Simulation summary

compound; symmetry; system; theory; remark; result; measured
Ti5NbAl3; P6_3/mmc, hexagonal; -; r2SCAN; -; energy of formation -0.35 eV per atom; -
NaTlRe2O8; I-4; -; r2SCAN; -; electronic permittivity by r2SCAN 3.28; -
BeGaReO6; P2_1, monoclinic; -; r2SCAN+rVV10; -; bulk modulus 37 GPa; -
CsAuTe; I4/mmm, tetragonal; -; HSEsol; -; "calculated least direct gap 2.30 eV; density 5.10 g/cm³; energy above competing phases 90 meV/atom"; -
TaOI2; C2/m, monoclinic; -; PBE; -; volume 31.4 Å³ per atom; volume = 26.61 Å³/atom (293 K, diffraction)
CuHgSeBr; Pmma, orthorhombic; -; HSE06; -; calculated least direct gap 1.82 eV; -
rock-salt PaAs; -; -; r2SCAN; -; net moment 0.00 μB per atom; -
EuMo6S8; R-3, rhombohedral; -; PBE; -; volume 18.8 Å³ per atom; volume = 18.62 Å³/atom (112 K, diffraction)
potassium trifluorochromate(II); P3_121, trigonal; -; PBE+U; -; calculated least direct gap 2.12 eV; -
LiNi4O5; I4/m, tetragonal; element: Li; r2SCAN+U; -; energy above rivals once emptied of Li 101 meV per atom; -
PuPdSn; P-62m, hexagonal; -; PBE; -; calculated band gap 0.00 eV; -
lithium gallium disulfide; Pna2_1, orthorhombic; -; r2SCANh; -; net moment 0.00 μB per atom; -
lanthanum chromate(V); P6_222, hexagonal; gap: HSE06, wavelength: 589, thickness: 500; r2SCAN+U with independent particles and HSE06's gap, where absorption reaches 1 per μm; by direct transitions alone, 0.33 eV above the indirect gap; photon energy at which absorption reaches 1 per μm 2.36 eV; -
KLiTe; F-43m; -; HSE06; -; calculated band gap 3.44 eV; -
dibarium titanate; Cmcm, orthorhombic; -; r2SCAN; -; volume 18.9 Å³ per atom; Ba2TiO4 (P21/c): volume = 17.61 Å³/atom (diffraction)
ZrPO4; I4_1/amd, tetragonal; -; r2SCAN; -; volume 11.5 Å³ per atom; -